DFT results

Mg3InN3 (P2/m) was studied in HSE06, where its calculated E_g (direct) equals 2.07 eV.

NaMoAsS (R3m, No. 160) was studied in HSE06, where its calculated E_g (direct) equals 1.69 eV.

Cs2TlIn2 (I4/mmm, No. 139) was studied in HSE06, where its calculated E_g (direct) equals 0.43 eV.

Zn2Sc2S5 (P-3m1, No. 164) was studied in r2SCAN+rVV10, where its calculated E_g (direct) equals 1.87 eV.

Within HSE06, orthorhombic TbMnO3 (remark: 4f levels left out) is found to have a calculated E_g (direct) of 2.90 eV. In experiments on it, the smallest direct gap is 1.7 eV (single crystal, 295 K, ellipsometry).

VSCl (P21/m) was studied in HSE06, where its calculated E_g (direct) equals 1.50 eV.

Ra2BaIrO6 (R-3, No. 148) was studied in HSE06, where its calculated E_g (direct) equals 2.13 eV.

Within r2SCAN+U+rVV10, Na2FeI4 (Amm2) is found to have a calculated E_g (direct) of 2.27 eV.

BaMn3FeF11 (P63, No. 173) was studied in PBE0, where its calculated E_g (direct) equals 3.52 eV, its ρ equals 4.14 g/cm^3 and its ΔE vs. competing phases equals 26 meV atom⁻¹.

LiBe2AlO4 (P3m1, No. 156) was studied in HSE06, where its calculated E_g (direct) equals 8.98 eV.

Within HSE06, Ag2CdSiSeS3 (Cm, No. 8) is found to have a calculated E_g (direct) of 2.00 eV.

Within r2SCAN+rVV10, P3N5 (P-3, No. 147) is found to have a calculated E_g (direct) of 3.38 eV.

Within r2SCAN+rVV10, MgCdTe2 (P-421m, No. 113) is found to have a calculated E_g (direct) of 1.36 eV.

Sr2CoGaO5 (P1, No. 1) was studied in r2SCAN+U, where its calculated E_g (direct) equals 0.66 eV.

Within HSE06, Ga7Te10 (R32, No. 155) is found to have a calculated E_g (direct) of 1.62 eV and a calculated electronic band gap E_g with SOC included of 1.45 eV.

Within r2SCAN+rVV10, Hf2SnO6 (P21/c, No. 14) is found to have a calculated E_g (direct) of 2.42 eV.